Compound; Symmetry; System; Functional; Remark; Result; experiment
Ho3CuGeS7; P63; -; HSE06; 4f levels left out; calculated Eg^dir 2.77 eV; -
Zr₂₃S₃₂; #1; -; r²SCAN; -; "D_calc 4.65 g/cm³; formation energy ΔEcp relative to the most competing phases 58 meV per atom; cohesive energy (E_coh) 5.91 eV per atom; Fermi-level density of states 0.29 per eV per atom"; -
MnCd₂Te₃; #156; (011̄3) surface plane; r2SCAN+rVV10; -; E_surf 0.45 J/m²; -
orthorhombic lithium indium disulfide; -; -; DD-RSH-CAM with spin-orbit coupling; -; calculated energy band gap 4.09 eV; band gap 3.72 eV (orthorhombic wurtzite-type (beta-NaFeO2 type), single crystal, 80 K, optical absorption edge)
Bi₂TlF₇; #14; (1 1 0) surface plane; r2SCAN+rVV10; perhaps lowered by a distortion; E_surf 0.34 J/m²; -
AgNaF₄; #140; -; an optimally tuned hybrid (PBE-based); -; "tuned amount of Fock exchange in the short range 35.3 %; Wannier spread Ω of the orbital used for tuning 0.55 Å²"; -
RbKS2; P-62m; -; HSE06; -; calculated energy band gap 2.66 eV; -
ordered Sr₀.₅Ca₀.₅Al₂O₄; #44; (1 1 0) surface plane; r²SCAN; -; E_surf 1.84 J/m²; -
perovskite PdEuH₃; -; -; r²SCAN; -; abs(P(EF)) 52 %; -
CoCu₂O₄; #12; -; r²SCAN; -; "largest atom-resolved magnetic moment 0.77 μ_B; μ0M 0.52 T; abs(P(EF)) 100 %; energy gain of the FM state over the most stable alternative spin configuration 14 meV per magnetic atom"; -
ZrNa₂TeO₆; #148; -; HSE06; -; calculated energy band gap 4.73 eV; -
ErPSe₄; #142; -; r²SCAN; -; ΔEf -0.96 eV per atom; -